Computed values

non-SCC DFTB (tight binding) predicts that α-quartz SiO2 [P3221] (+2% biaxial strain in the (0001) plane, other dimensions held) has a strain-induced change in total energy of 2.236 meV per atom and a mean in-plane stress (negative in compression) of 1.402 GPa.
PET-OMAD-S (machine-learned potential) gives Zn2PdY3 [P-3m1] a cell volume per atom of 21.4 Å3/atom.
PBEsol predicts that Cs2GeCl5Br [I4mm] (under uniaxial strain of -0.8% in the [110] direction) has a strain-induced change in total energy of 0.077 meV per atom and a longitudinal stress in uniaxial tension (+) or compression (−) of -0.101 GPa.
r2SCAN+rVV10 predicts that Ni4Se3O [I-42m] (remark: doubtful: the cell and its end members may not have kept one structure) has an enthalpy of mixing ΔH_mix from the P42/mmc end members NiO and NiSe of 144.2 meV per atom.
In experiments on unstrained WP2 (Cmc21), the highest zone-centre phonon is 550 cm⁻¹ (single crystal, Raman scattering). PBEsol gives orthorhombic WP2 (biaxially strained by +2% in the (001) plane) (remark: without LO-TO splitting) a top zone-centre optical mode of 524 1/cm.
BEEF-vdW predicts that PtSrSeO6 [P312] (at the lattice parameters of SrPtWO6) has a computed minimum direct band gap of 1.610 eV.
r2SCAN gives MoHfC [P31m] (remark: doubtful) a ρ(300 K) of 103.5 uOhm cm.
vdW-DF2 gives CaMoAsO6 [P312] (remark: doubtful) a cell volume per atom of 13.6 Å3/atom.
r2SCAN gives Ta2Nb2AsBi3 [Pmm2] (remark: without LO-TO splitting) a top zone-centre optical mode of 229 1/cm.
rigid-ion Morse (force field) predicts that Ca2MgO3 [Immm] (at 1.5 GPa) has a cell volume per atom of 12.2 Å3/atom.
GW (G0W0 from HSE06) gives AuY2LiO2Te2 [P-4m2] (under uniaxial strain of +1.6% in the [100] direction) a computed minimum direct band gap of 2.303 eV.
rMGGAC gives SrRhO6I [P312] (remark: doubtful) an electron effective mass of 0.87 m₀.